vacancy-compensated Y-doped Pca2₁ Hf$_{0.5}$Zr$_{0.5}$O$_{2}$, Y on 6.25% of cation sites and vacancies on 1.56% of O sites ((111) film, in-plane biaxial strain -1%, a single quasi-random Hf$_{15}$Zr$_{15}$Y$_{2}$O$_{63}$ configuration) was studied in HSE06 on r2SCAN+rVV10 geometries (remark: not checked against measurements), where its theoretical energy band gap (counting any defect levels) equals 4.9 eV. Within HSE06 on r2SCAN+rVV10 geometries, non-polar Pbcn-phase Hf$_{0.5}$Zr$_{0.5}$O$_{2}$:Ge (3.12% cation-site substitution) with uncompensated vacancies on 1.56% of the O sites (0 GPa, Zr$_{16}$Hf$_{15}$GeO$_{63}$ quasirandom supercell, single configuration) (remark: not checked against measurements) is found to have a theoretical energy band gap (counting any defect levels) of 3.7 eV. tetragonal P42/nmc Hf$_{0.5}$Zr$_{0.5}$O$_{2}$ with Be substituting 6.25% of the cation sites and charge-compensating vacancies on 3.12% of the O sites (0 GPa, Hf$_{15}$Zr$_{15}$Be$_{2}$O$_{62}$ quasirandom supercell, single configuration) was studied in HSE06 (remark: not checked against measurements; the tetragonal cell is distorted, and is tetragonal only on average), where its theoretical energy band gap (counting any defect levels) equals 5.6 eV. Hf$_{0.5}$Zr$_{0.5}$O$_{2}$:Zn (6.25 cat%) in the monoclinic P21/c phase with compensating V_O on 3.12% of sites (0 GPa, Hf$_{15}$Zr$_{15}$Zn$_{2}$O$_{62}$ quasirandom supercell, single configuration) was studied in HSE06 (remark: not checked against measurements), where its theoretical energy band gap (counting any defect levels) equals 5.1 eV. rutile TiO2 with 2 Al for Ti and 1 O vacancy in 16 formula units (lowest arrangement found, (100) film at 0% biaxial strain, space group Fmm2) was studied in r2SCAN+rVV10 (remark: not checked against measurements; functionals give different space groups), where its theoretical energy band gap equals 2.3 eV. Mg-substituted rutile TiO$_{2}$ (8-f.u. supercell, 1 Mg_Ti, 1 oxygen vacancy) ((001) epilayer, +2% biaxial strain, most stable atomic arrangement identified, sp. gr. Cm) was studied in r2SCAN+rVV10 (remark: not checked against measurements), where its theoretical energy band gap equals 2.6 eV. Within r2SCAN, tetragonal P42/nmc ZrO$_{2}$ with Be substituting 3.12% of the cation sites and charge-compensating vacancies on 1.56% of the O sites (in-plane lattice fixed to the polar phase's (001) plane at 0% biaxial strain, most stable orientation of this phase, one Zr$_{31}$BeO$_{63}$ special quasirandom structure) (remark: not checked against measurements; the tetragonal cell is distorted, and is tetragonal only on average) is found to have a theoretical energy band gap (counting any defect levels) of 4.6 eV. (Mg, Ti)-codoped w-AlN with Mg on 16.7% and Ti on 16.7% of cation sites ((0001) film, in-plane biaxial strain -2%, a single quasi-random Al$_{32}$Mg$_{8}$Ti$_{8}$N$_{48}$ configuration) was studied in LDA (remark: the same calculation in HSE06 missed its lab check), where its theoretical energy band gap (counting any defect levels) equals 1.5 eV. Within LDA, a (111) superlattice of perovskite SrTiO3 and SrSnO3 (2 and 2 cation planes in turn, stress-free, space group Pc) (remark: not checked against measurements) is found to have a theoretical energy band gap of 2.8 eV. layered hexagonal (held flat) GaN with B on 16.7% of the cation sites (clamped to the wurtzite phase's (0001) plane at -2% biaxial strain, one quasi-random Ga40B8N48 cell) was studied in PBEsol (remark: the same calculation in HSE06 missed its lab check), where its theoretical energy band gap (counting any defect levels) equals 2.0 eV. vacancy-compensated Ba-doped Pca2₁ Hf$_{0.5}$Zr$_{0.5}$O$_{2}$, Ba on 6.25% of cation sites and vacancies on 3.12% of O sites ((001) film, in-plane biaxial strain +2%, a single quasi-random Hf$_{15}$Zr$_{15}$Ba$_{2}$O$_{62}$ configuration) was studied in r2SCAN (remark: not checked against measurements), where its theoretical energy band gap (counting any defect levels) equals 4.1 eV. zinc blende Al0.67Sc0.33N with Ca on 4.17% of the cation sites and Si on 4.17% of the cation sites (stress-free, one quasi-random Al28Sc16Si2Ca2N48 cell) was studied in HSE06 on r2SCAN+rVV10 geometries (remark: this method missed its lab check), where its theoretical energy band gap (counting any defect levels) equals 3.5 eV. Within HSE06 on r2SCAN+rVV10 geometries, Gd-substituted wurtzite GaN (16.7% cation-site substitution) ((0001) film, in-plane biaxial strain 0%, a single quasi-random Ga$_{40}$Gd$_{8}$N$_{48}$ configuration) (remark: this method missed its lab check; 4f levels left out) is found to have a theoretical energy band gap (counting any defect levels) of 3.1 eV. Within HSE06 on r2SCAN+rVV10 geometries, polar orthorhombic (Pca21) ZrO2 with Al on 6.25% of the cation sites and compensating vacancies on 1.56% of the O sites ((001) film at -2% biaxial strain, one quasi-random Zr30Al2O63 cell, uniform polarization reversal through the tetragonal structure) is found to have a theoretical energy band gap (at the transition state) of 5.1 eV. Within HSE06 on r2SCAN+rVV10 geometries, layered hexagonal (held flat) Ga0.75Sc0.25N with Y on 8.33% of the cation sites (stress-free, one quasi-random Ga32Sc12Y4N48 cell) (remark: this method missed its lab check) is found to have a theoretical energy band gap (counting any defect levels) of 2.6 eV. Within PBEsol, tetragonal (P42/nmc) ZrO2 with Si on 6.25% of the cation sites (clamped to the polar phase's (111) plane at +3% biaxial strain, in its own lowest orientation, one quasi-random Zr30Si2O64 cell) (remark: not checked against measurements; the tetragonal cell is distorted, and is tetragonal only on average) is found to have a theoretical energy band gap (counting any defect levels) of 3.9 eV. m-phase HfO$_{2}$ (P21/c) with a titanium content of 12.5% of all cations (in-plane lattice fixed to the polar phase's (001) plane at 0% biaxial strain, most stable orientation of this phase, one Hf$_{28}$Ti$_{4}$O$_{64}$ special quasirandom structure) was studied in HSE06 on r2SCAN+rVV10 geometries (remark: not checked against measurements), where its theoretical energy band gap (counting any defect levels) equals 4.7 eV. the AbC AbC stacking configuration of the parallel SnS$_{2}$-on-HfS$_{2}$ bilayer (stacking listed bottom to top, anions in uppercase, layers strained to a common in-plane lattice constant) was studied in HSE06 on r2SCAN+rVV10 geometries (remark: not checked against measurements), where its theoretical energy band gap equals 2.0 eV. Ga-doped anatase TiO$_{2}$ with 1 Ga on the Ti sublattice and 1 H at interstitial sites per 8 f.u. (most stable arrangement identified, P1 cell fully relaxed at 0 GPa) was studied in HSE06 on r2SCAN+rVV10 geometries (remark: not checked against measurements), where its theoretical energy band gap equals 3.7 eV. Within DD-PBE0 on r2SCAN+rVV10 geometries, Al-substituted rutile TiO$_{2}$ (8-f.u. supercell, 2 Al_Ti, 1 oxygen vacancy) ((110) layer lattice-matched by strain to IrO$_{2}$, lowest in energy of the arrangements tried, Cm space group) (remark: not checked against measurements) is found to have a theoretical energy band gap of 3.9 eV. (Mg + Ta)-doped rutile TiO$_{2}$ (12-f.u. cell, Ti sites substituted with 4 Mg and 8 Ta) (most stable ordering identified (P42/mnm), optimized at zero stress) was studied in PBEsol (remark: not checked against measurements), where its theoretical energy band gap equals 2.9 eV. Within rev-vdW-DF2, the MoS$_{2}$ monolayer supported on a polar α-In$_{2}$Se$_{3}$-like Al$_{2}$Se$_{3}$ monolayer (commensurate 2×2/√3×√3 heterobilayer, twist angle 30°, strain applied to the polar layer, whose dipole points at MoS$_{2}$ on its 4-fold coordinated face) (remark: not checked against measurements) is found to have a theoretical energy band gap of 0.3 eV. a stack of α-In2Se3-type Ga2Se3 (fourfold side down), α-In2Se3-type Ga2Se3 (fourfold side up) and α-In2Se3-type Ga2Se3 (fourfold side down) (bottom to top) in AbBcA BcAaB AbBcA stacking (site letters run upward through the stack, cations lowercase and anions uppercase) was studied in rev-vdW-DF2 with spin-orbit coupling (remark: not checked against measurements), where its theoretical energy band gap equals 0.6 eV. the (11$\bar{2}$0)-oriented 180° domain wall in CuI with the wurtzite structure (inversion domain boundary of armchair type, -3% equibiaxial strain ⊥ c) was studied in r2SCAN+rVV10 (remark: not checked against measurements; small changes of the gap are unreliable), where its theoretical energy band gap (of a single domain, on the supercell's k-mesh) equals 1.7 eV, its theoretical energy band gap (with the walls, on the supercell's k-mesh) equals 1.7 eV, its valence band edge relative to the single-domain value equals -0.05 eV and its ΔE$_{CBM}$ (vs. single domain) equals -0.11 eV. Within PBEsol, Ni-doped Pbcn HfO$_{2}$ (6.25 cat.% Ni) with compensating O vacancies on 3.12% of O sites (0 GPa, Hf$_{30}$Ni$_{2}$O$_{62}$ quasirandom supercell, single configuration) (remark: not checked against measurements) is found to have a theoretical energy band gap (counting any defect levels) of 1.0 eV. Within HSE06 on r2SCAN+rVV10 geometries, zinc blende Al0.67Sc0.33N with Ti on 12.5% of the cation sites and compensating vacancies on 4.17% of the cation sites (stress-free, one quasi-random Al24Sc16Ti6N48 cell) (remark: this method missed its lab check) is found to have a theoretical energy band gap (counting any defect levels) of 2.3 eV. TaO$_{2}$ (tantalum dioxide) (space group #88) was studied in rev-vdW-DF2 (remark: on a k-mesh that can miss the band edges), where its theoretical energy band gap equals 0.5 eV. Experiment gives TaO2 (P42/mnm) a band gap of 0.3 eV (film, spectroscopic ellipsometry). Within RPBE//rev-vdW-DF2, CdCl2-type cobalt chloride (remark: open d shells are described poorly without a U; on a k-mesh that can miss the band edges) is found to have a theoretical energy band gap of 0.6 eV. As measured, CoCl2 (R-3m) has an optical gap of 3.35 eV (single crystal, charge-transfer absorption edge). Within PBEsol, vacancy-compensated Al-doped Pca2₁ Hf$_{0.5}$Zr$_{0.5}$O$_{2}$, Al on 6.25% of cation sites and vacancies on 1.56% of O sites (in-plane lattice fixed to the polar phase's (111) plane at 0% biaxial strain, most stable orientation of this phase, one Hf$_{15}$Zr$_{15}$Al$_{2}$O$_{63}$ special quasirandom structure) (remark: not checked against measurements) is found to have a theoretical energy band gap (counting any defect levels) of 3.6 eV. Within HSE06 on r2SCAN+rVV10 geometries, ZrO$_{2}$ (polar orthorhombic, No. 29) doped with Lu and Ta on 12.5% and 12.5% of the cation sites respectively (unstressed, a single quasi-random Zr$_{24}$Lu$_{4}$Ta$_{4}$O$_{64}$ supercell, uniform P reversal in which polar and spacer layers trade places) (remark: another path to the same state is lower) is found to have a theoretical energy band gap (at the transition state) of 5.7 eV. anatase-phase TiO$_{2}$ in which 2 Al and 2 Ta replace Ti atoms in a cell of 8 formula units (most stable arrangement identified, C222 cell fully relaxed at 0 GPa) was studied in r2SCAN+rVV10 (remark: not checked against measurements), where its theoretical energy band gap equals 2.9 eV. Within HSE06 on r2SCAN+rVV10 geometries, charge-compensated La/Ce co-doped polar orthorhombic HfO$_{2}$ (Pca2_1) with La on 12.5% and Ce on 6.25% of cation sites and vacancies on 3.12% of O sites (zero stress, one Hf$_{26}$La$_{4}$Ce$_{2}$O$_{62}$ SQS supercell, best unconstrained minimum-energy path found for switching 32 f.u.) (remark: the polar phase is strongly distorted) is found to have a theoretical energy band gap (at the transition state) of 3.5 eV.